Calculated properties

crystal & space group & system & method & remark & result & experiment \\
\hline
Cr1 F7 W1 & P-1 & - & r²SCAN+U+rVV10 & the magnetic order is undecided & net spin moment 0.44 μB/atom & - \\
BiCuO3 & R3c & - & r²SCAN+U & - & crystal density 9.05 g/cc; energy above the lowest-energy combination of other phases 116 meV atom⁻¹ & - \\
magnesium thioaluminate (MgAl2S4) & P4_122 & no spin & r²SCAN+rVV10 & - & crystal density 2.65 g/cc; atomisation energy per atom 4.47 eV atom⁻¹ & - \\
H30 Li6 Mn5 Nb4 & Imm2 & - & r2SCAN & - & average volume per atom 6.6 Å³/atom & - \\
Li4Tc2ON4 & Pmma & - & HSE06 & - & calculated direct band gap 2.35 eV; crystal density 4.64 g/cc; energy above the lowest-energy combination of other phases 83 meV atom⁻¹ & - \\
Ni5 Si3 Sr1 & Cmcm & - & r2SCAN & - & net spin moment 0.00 μB/atom & - \\
Al1 Os2 Ta1 (11-22) & P-3m1 & - & r2SCAN & - & specific surface energy 3.31 J/m2 & - \\
Fe1 Nb2 (103) & I4/mmm & - & PBEsol & - & specific surface energy 2.34 J/m2 & - \\
Fe3 I4 Te1 & P2_13 & - & r²SCAN+U+rVV10 & - & compression modulus 17 GPa & - \\
FeHSe2 & Pca21 & - & r2SCAN & - & crystal density 5.33 g/cc; atomisation energy per atom 3.04 eV atom⁻¹ & - \\
LiAl(CO3)2·10H2O & P-1 & - & r²SCAN+rVV10 & - & shear elastic modulus 13.1 GPa; Young's modulus E 32.4 GPa & - \\
Ti2Zn3Sn & Pmc21 & - & r2SCAN & - & crystal density 7.03 g/cc; energy above the lowest-energy combination of other phases 43 meV atom⁻¹; atomisation energy per atom 3.10 eV atom⁻¹; N(E_F) 0.50 per eV per atom & - \\
MgNpRuO6 & P321 & - & r2SCAN & the magnetic order is undecided & maximum atomic magnetic moment μ_max 1.23 Bohr magnetons; net magnetization 0.26 T & - \\
Ba8 Mn8 O21 (11-6) & C2 & - & r2SCAN & perhaps lowered by a distortion & specific surface energy 1.08 J/m2 & - \\
GeAsSe & Pnna & no spin & r²SCAN+rVV10 & - & average volume per atom 25.7 Å³/atom & GeAsSe (Pnna): volume 24.94 Å³/atom (diffraction) \\
O9 V7 & R3c & - & r²SCAN+U & - & compression modulus 180 GPa & - \\